With DFT-PBEsol, we obtain for K$_4$AuHCl$_2$ [#10] (remark: without LO-TO splitting) a highest phonon wavenumber at q = 0 (without LO–TO splitting) of 435 cm-1.

With rVV10, we obtain for HgCN$_2$ [#14] (+1.5% biaxial strain in the (010) plane) a cell volume per atom of 16.0 Å³/atom. Experimentally, unstrained HgCN2 (P21/c) has a volume of 15.25 Å³/atom (diffraction).

With HSEsol, we obtain for BaInSi2Ge [Imm2] a theoretical band-gap energy of 0.00 eV.

Calculations on Sr$_2$PtCu$_3$ [#166] (on the lattice of Sr2PtPd3) with DFT-PBEsol yield an electron-phonon resistivity at 300 K of 51.5 μΩ-cm.

Calculations on CaRhP [#187] with OFR2 yield a cell volume per atom of 19.2 Å³/atom.

Calculations on LiAgIn$_2$Te$_4$ [#82] with DFT-PBEsol yield a hole effective mass (harmonic mean over directions) of 0.247 m_0, an isotropic shear modulus μ (Hill approximation) of 12.16 GPa, a Young's modulus (Voigt–Reuss–Hill average) of 32.52 GPa, an elastic stiffness constant C$_{11}$ of 42.94 GPa and an elastic stiffness constant C$_{12}$ of 27.81 GPa.

With DFT-r2SCAN, we obtain for MgInAlO$_4$ [#160] a hole effective mass (harmonic mean over directions) of 2.554 m_0.

With SevenNet-0 (machine-learned potential), we obtain for MgLaNO [#26] a bulk modulus B$_0$ of 81 GPa.